According to r2SCAN+rVV10+SOC, Al4YMg (P-3m1, trigonal) has a density of states N(E) averaged over approximately E_F ± 0.4 eV of 0.426 states/eV per atom.
According to DFT (LDA), the point defect Sb_Te (next to 3 Pb and 3 Sn) in SnPb3Te4 (R-3m, rhombohedral) (sublattice concentration 1/16) (remark: doubtful: the cells may differ in a second way, such as a distortion that only some of them made, so their differences needn't come from the stated change) has a calculated max. energy gap near E_F of 0.432 eV and a calculated HOMO-LUMO gap of 0.000 eV.
According to DFT (r2SCAN), CrP(100) surface (I41md, tetragonal) (slab thickness = 9.0 Å) has a density of states N(E) averaged over approximately E_F ± 0.2 eV of 0.578 states/eV per atom, a spin polarization ratio near the Fermi energy of 20.59 % and a largest local spin magnetic moment μ_spin of 3.405 μB.
At the DFT (r2SCAN) level, Zn3La2Ba (P4/mmm, tetragonal) shows a mean atomic volume of 29 Å^3/atom.
At the optB86b-vdW level, Y substituting for Au (next to 10 Au and 2 Sn) in Au5Sn (R32) (1 in 20) shows a density of states N(E) averaged over approximately E_F ± 0.4 eV of 0.323 states/eV per atom.
According to DFT (r2SCAN), Nb2TaCaO8 (Cm, monoclinic) has a mass per unit volume of 5.141 g/cm^3, a ⟨d_NN⟩ of 1.942 Å, a unit-cell parameter a of 13.18 Å, a lattice parameter b of 3.904 Å, a lattice constant c of 6.963 Å and an interaxial angle β in the conventional cell of 105.4 degrees.
At the DFT (LDA) level, GaInMn2La6S14 (P3, trigonal) (remark: not the ground state) shows a magnetic moment per atom of 0.4 μB per atom.
At the optB88-vdW level, Zn4RhIrCa2 (Amm2, orthorhombic) shows a calculated E_gap of 0.0 eV.
According to MACE-MPA-0 (machine-learned potential), the (100) surface of Al6PAs5 (C2) (6.0 Å film) has a surface energy of 0.6 J/m2.
According to DFT (r2SCAN), a 2D sheet of CuGeO3 has an E_vac − E_VBM of 6.9 eV.
At the hybrid DFT (HSE06) level, Al4FeLa(001) surface (Pmma, orthorhombic) (slab thickness = 13.8 Å) (remark: doubtful: it includes the strain energy of another functional's geometry) shows a surface energy of 1.3 J/m2.
At the DFT (PBEsol) level, Ca3HfPd4 (P4/mmm) (remark: doubtful) shows a density of states N(E) averaged over approximately E_F ± 0.4 eV of 0.508 states/eV per atom.
According to hybrid DFT (HSE06), Zr2N2O(101) surface (I4/mmm, tetragonal) (slab thickness = 11.3 Å) has a calculated E_gap of 3.1 eV.
At the N12 level, Co9Y2Lu (R-3m, rhombohedral) shows a density of states N(E) averaged over approximately E_F ± 0.4 eV of 1.379 states/eV per atom, a spin polarization ratio near the Fermi energy of -53.40 % and a largest local spin magnetic moment μ_spin of 1.348 μB.
According to hybrid DFT (HSE06), GaB2P2Sb (P3m1) has a calculated max. energy gap near E_F of 0.922 eV and a calculated HOMO-LUMO gap of 0.922 eV.
At the hybrid DFT (HSE06) level, Gd substituting for Bi in tetragonal zircon BiVO4 (I41/amd) (1 in 6) shows a calculated max. energy gap near E_F of 3.680 eV, a calculated HOMO-LUMO gap of 3.680 eV, a total spin magnetic moment of the cell of 7 μB and a largest local spin magnetic moment μ_spin of 6.845 μB.
According to DFT (r2SCAN), the point defect Pb_Al (site 4 of 4) in Al5Mn (P21/m, monoclinic) (sublattice concentration 1/30) has a density of states N(E) averaged over approximately E_F ± 0.4 eV of 0.452 states/eV per atom.
At the DFT (r2SCAN) level, the point defect Ra_La in a sheet of TlLaI (sublattice concentration 1/8) shows a workfunction of 4.3 eV.
According to hybrid DFT (HSE06), BiAuTe3 (Cmc21, orthorhombic) has a formation energy per atom of -0.1 eV atom⁻¹.
According to DFT (r2SCAN), MgBa8(110) surface (I4/mmm, tetragonal) (slab thickness = 10.1 Å) has a ⟨d_NN⟩ of 4.033 Å, a film thickness measured between the outermost atomic centers of 7.237 Å and a separation of the closest pair of atoms of 3.682 Å.
At the DFT (r2SCAN) level, Zn2CaSrCl8 (I-4, tetragonal) (remark: doubtful) shows a hole eff. mass (directional harmonic avg.) of 1.592 m_e.
According to hybrid DFT (HSE06), the point defect Zn_Cu in Cu2BeI4 (I-42m, tetragonal) (sublattice concentration 1/10) has a calculated max. energy gap near E_F of 1.952 eV, a calculated HOMO-LUMO gap of 0.828 eV, a total spin magnetic moment of the cell of 1 μB and a largest local spin magnetic moment μ_spin of 0.420 μB.
At the DFT (PBEsol) level, MnCO3 (P2/c, monoclinic) (remark: not the ground state) shows a mean atomic volume of 10 Å^3/atom. As measured, MnCO3 (R-3c) has a volume of 10.28 Å³/atom (diffraction).
At the PET-OMAD-S (machine-learned potential) level, CaMgAu2 (R-3m) shows an incompressibility of 45 GPa.
At the r2SCAN+SOC level, La3Pd (Cmcm) shows a calculated E_gap of 0.0 eV.
At the SCAN+rVV10 level, the (101) surface of ZrAu (P4/mmm) (9.8 Å film) shows a surface energy of 1.8 J/m2.
According to DFT (PBEsol), Mn2As(110) surface (F-43m, cubic) (slab thickness = 5.8 Å) (remark: doubtful) has a surface energy of 1.9 J/m2.
At the DFT (PBEsol) level, Ni6Y2B(111) surface (Fm-3m, cubic) (slab thickness = 13.4 Å) shows a surface energy of 1.5 J/m2.
At the PBEsol+DMFT level, the point defect Mn_Fe (site 1 of 3) in Ni2Co5Fe3 (Cm, monoclinic) (sublattice concentration 1/9) shows a largest lasting magnetic moment of any d shell in the paramagnetic regime of 1.442 μB and a max. d-shell μ_inst of 2.511 μB.
At the DFT (r2SCAN) level, AgW (Cmme, orthorhombic) shows a mean atomic volume of 17 Å^3/atom.
According to DFT (PBEsol), the point defect Na_Zn in chalcopyrite ZnSiP2 (I-42d, tetragonal) (sublattice concentration 1/8) has a total spin magnetic moment of the cell of 0.997 μB and a largest local spin magnetic moment μ_spin of 0.091 μB.
At the MACE-MPA-0 (machine-learned potential) level, a neutral H interstitial in CdSn5Te6 (C2/m) (36-atom cell, from the pure elements) shows a formation energy E_f of 0.8 eV.